1. rhombohedral SbI3 (R-3): an independent-particle absorption spectrum (r²SCAN, shifted to HSE06's gap) optical absorption edge taken at α = 1 μm⁻¹ 2.58 eV, electronic contribution to the relative permittivity at the independent-particle level 7.96, calculated absorption onset offset E_onset − Eg 0.00 eV; vs expt.: electronic permittivity 4.4 (along c)
2. Sn2Ta2O7 (No. 9): r²SCAN with independent particles and HSE06's gap, where absorption reaches 1 per μm (remark: by direct transitions alone, 0.14 eV above the indirect gap) optical absorption edge taken at α = 1 μm⁻¹ 2.58 eV
3. Y2CBr2 (R-3m): r²SCAN with independent particles and rev-vdW-DF2's gap, where absorption reaches 1 per μm (remark: by direct transitions alone, 0.05 eV above the indirect gap) optical absorption edge taken at α = 1 μm⁻¹ 0.88 eV
4. CdGaAsS (No. 160): an independent-particle absorption spectrum (r²SCAN, shifted to HSE06's gap) optical absorption edge taken at α = 1 μm⁻¹ 1.45 eV, electronic contribution to the relative permittivity at the independent-particle level 7.90, polarization anisotropy of the absorption onset 0.43 eV, calculated absorption onset offset E_onset − Eg 0.05 eV
5. K2CuGaP2 (No. 72): r²SCAN+rVV10 with independent particles and HSE06's gap, where absorption reaches 1 per μm (remark: 0.97 eV above the gap) optical absorption edge taken at α = 1 μm⁻¹ 1.97 eV
6. CaCdPI (No. 186), gap: HSE06, wavelength: 589, thickness: 500: r²SCAN with independent particles and HSE06's gap, where absorption reaches 1 per μm optical absorption edge taken at α = 1 μm⁻¹ 2.28 eV
7. Be(BF4)F (Cc), gap: HSE06, wavelength: 150, thickness: 500: r²SCAN+rVV10 with independent particles and HSE06's gap, where absorption reaches 1 per μm (remark: 0.53 eV above the gap) optical absorption edge taken at α = 1 μm⁻¹ 11.36 eV
8. LiSbS2 (No. 11): r²SCAN+rVV10 with independent particles and HSE06's gap, where absorption reaches 1 per μm optical absorption edge taken at α = 1 μm⁻¹ 1.07 eV
9. Sr7Ag2Al12O24 (No. 160): r²SCAN with independent particles and HSE06's gap, where absorption reaches 1 per μm (remark: by direct transitions alone, 0.16 eV above the indirect gap) optical absorption edge taken at α = 1 μm⁻¹ 2.83 eV
10. BaGaSnH (No. 164): r²SCAN with independent particles and G0W0's gap, where absorption reaches 1 per μm (remark: by direct transitions alone, 0.13 eV above the indirect gap) optical absorption edge taken at α = 1 μm⁻¹ 0.70 eV
11. CaZn2P2 (P-3m1), gap: HSE06, wavelength: 589, thickness: 500: r²SCAN with independent particles and HSE06's gap, where absorption reaches 1 per μm (remark: by direct transitions alone, 1.10 eV above the indirect gap) optical absorption edge taken at α = 1 μm⁻¹ 2.62 eV
12. NaLaSn2S4 (No. 119), gap: own, wavelength: 589, thickness: 500: r²SCAN with independent particles and r²SCAN+rVV10's gap, where absorption reaches 1 per μm (remark: by direct transitions alone, 0.15 eV above the indirect gap) optical absorption edge taken at α = 1 μm⁻¹ 0.54 eV